Computed values

compound	space group	functional	volume [Å³ per atom]	measured
Mg₅MnSe₂Te₄	Cm	PBE	31	-
Nb2CSn MAX phase	P63/mmc	PET-OMat-S (machine-learned potential)	16	-
Co2WMoO8	P2	PBE	11	-
FeSe (ferrous selenide)	P6₃/mmc	PBE	16	volume = 17.02 Å³/atom (diffraction)